First-principles data

- PdSe₂ (space group Pa3̄): PBE calculated band-gap energy 0.0 eV; vs observed: PdSe2 (layered pentagonal, Pbca): band gap = 0.49 eV (300 K, photoconductor spectral response)